Q: What does AM05 give for Ga8Zr [I4/mmm]?
A: The density of states within about 0.2 eV of the Fermi energy is 0.568 states/eV per atom.

Q: What does DFT (r2SCAN) give for Hf3Sc [P6_3/mmc]?
A: The density of states within about 0.2 eV of the Fermi energy is 0.666 states/eV per atom.

Q: What does DFT-PBE give for Al2CuAg [R3m] (under biaxial strain of +1% in the (11-20) plane)?
A: The density of states within about 0.2 eV of the Fermi energy is 0.298 states/eV per atom, the E_strained − E_unstrained is 1.652 meV atom⁻¹ and the direction-averaged in-plane stress σ_ip (positive for tension) is 1.671 GPa.

Q: What does WC give for TiSe (titanium monoselenide) [P6_3/mmc]?
A: The density of states within about 0.2 eV of the Fermi energy is 0.571 states/eV per atom.

Q: What does DFT-PBE give for rock-salt gallium phosphide?
A: The density of states within about 0.2 eV of the Fermi energy is 0.523 states/eV per atom and the mean Fermi speed is 8.257 10⁵ m/s.

Q: What does DFT-PBE give for Pt3Ir [P4/mmm] (+1.2% shear deformation between [100] and [001])?
A: The density of states within about 0.2 eV of the Fermi energy is 1.710 states/eV per atom, the E_strained − E_unstrained is 0.710 meV atom⁻¹ and the shear stress is 1.238 GPa.

Q: What does RPBE give for CaPd2As2 [I4/mmm]?
A: The density of states within about 0.2 eV of the Fermi energy is 0.402 states/eV per atom.

Task: estimate the DFT (LDA) result for B2NAs [Cmm2] (constrained to the B2NP lattice).
Answer: density of states within about 0.2 eV of the Fermi energy 0.037 states/eV per atom

Q: What does DFT-PBEsol give for AlCu2Ag [F-43m] (pressure: 6 GPa)?
A: The density of states within about 0.2 eV of the Fermi energy is 0.257 states/eV per atom and the mean Fermi speed is 12.52 10⁵ m/s.

Task: estimate the revPBE result for CoAg2 [P-3m1] (remark: not the ground state).
Answer: density of states within about 0.2 eV of the Fermi energy 0.847 states/eV per atom, mean Fermi speed 3.894 10⁵ m/s, spin polarisation in the vicinity of the Fermi level -67.48 % and largest local spin magnetic moment μ_spin 1.764 Bohr magnetons

Q: What does DFT (r2SCAN) give for VTaTiSi6 [P2] (under biaxial strain of +2% in the (100) plane)?
A: The density of states within about 0.2 eV of the Fermi energy is 0.297 states/eV per atom and the direction-averaged in-plane stress σ_ip (positive for tension) is 8.533 GPa.

Task: estimate the WC result for MoVN2 [R-3m] (constrained to the ZrMoN2 lattice).
Answer: density of states within about 0.2 eV of the Fermi energy 1.010 states/eV per atom, mean Fermi speed 2.730 10⁵ m/s, spin polarisation in the vicinity of the Fermi level 46.29 % and largest local spin magnetic moment μ_spin 1.464 Bohr magnetons

When unstrained ZrFe2 (Fd-3m) is measured, the ordered moment is 2.11 μB (single crystal, for Fe, 4.2 K, polarized and unpolarized neutron diffraction).
Task: estimate the DFT-PBE result for C15 ZrFe2 [Fd-3m] (-0.75% uniaxial strain along [110]).
Answer: density of states within about 0.2 eV of the Fermi energy 0.697 states/eV per atom, spin polarisation in the vicinity of the Fermi level -13.41 % and largest local spin magnetic moment μ_spin 1.904 Bohr magnetons

Task: estimate the DFT (r2SCAN) result for ordered NbS1.5Se0.5 [P3m1].
Answer: density of states within about 0.2 eV of the Fermi energy 0.839 states/eV per atom

Q: What does DFT-PBEsol give for NiPdPt2Fe2 [Cm] (under uniaxial strain of +2.4% in the [100] direction)?
A: The density of states within about 0.2 eV of the Fermi energy is 0.874 states/eV per atom, the spin polarisation in the vicinity of the Fermi level is -49.72 % and the largest local spin magnetic moment μ_spin is 2.957 Bohr magnetons.

Task: estimate the DFT-PBE result for WS2 (tungsten disulfide) [P4_2/mnm] (constrained to the SnS2 lattice).
Answer: density of states within about 0.2 eV of the Fermi energy 1.251 states/eV per atom

Task: estimate the DFT (LDA) result for hexagonal cobalt(II) sulfide.
Answer: density of states within about 0.2 eV of the Fermi energy 0.767 states/eV per atom and mean Fermi speed 3.107 10⁵ m/s

Q: What does r2SCAN+rVV10 give for Zr3TaN4 [R-3m]?
A: The density of states within about 0.2 eV of the Fermi energy is 0.339 states/eV per atom.

Q: What does DFT-PBEsol give for tetragonal tin monophosphide?
A: The density of states within about 0.2 eV of the Fermi energy is 0.261 states/eV per atom and the mean Fermi speed is 13.09 10⁵ m/s.

Task: estimate the PBE+D3(BJ) result for VSe2 (vanadium diselenide) [P-3m1].
Answer: density of states within about 0.2 eV of the Fermi energy 0.708 states/eV per atom, mean Fermi speed 3.230 10⁵ m/s, spin polarisation in the vicinity of the Fermi level 0.27 %, largest local spin magnetic moment μ_spin 0.355 Bohr magnetons, Drude ħω_p (rms average over x, y and z) 3.504 eV and free-carrier plasma energy in the ab plane 3.963 eV

Task: estimate the DFT (r2SCAN) result for ordered In0.5Ga0.5As0.5Sb0.5 [P3m1] ((0001) biaxial strain, ε_∥ = +1%, ε_⊥ = 0).
Answer: density of states within about 0.2 eV of the Fermi energy 0.092 states/eV per atom

Task: estimate the RPBE result for LiAg2Ga [Fm-3m].
Answer: density of states within about 0.2 eV of the Fermi energy 0.267 states/eV per atom and mean Fermi speed 12.31 10⁵ m/s

Q: What does DFT (LDA) give for AlCuPd2 [P-6m2] (pressure: 4 GPa)?
A: The density of states within about 0.2 eV of the Fermi energy is 0.474 states/eV per atom.

Q: What does DFT-PBEsol give for RhMn3N [Pm-3m] ((001) biaxial strain, ε_∥ = +3.6%, ε_⊥ = 0) (remark: doubtful)?
A: The density of states within about 0.2 eV of the Fermi energy is 1.445 states/eV per atom, the E_strained − E_unstrained is 56.86 meV atom⁻¹ and the direction-averaged in-plane stress σ_ip (positive for tension) is 22.96 GPa.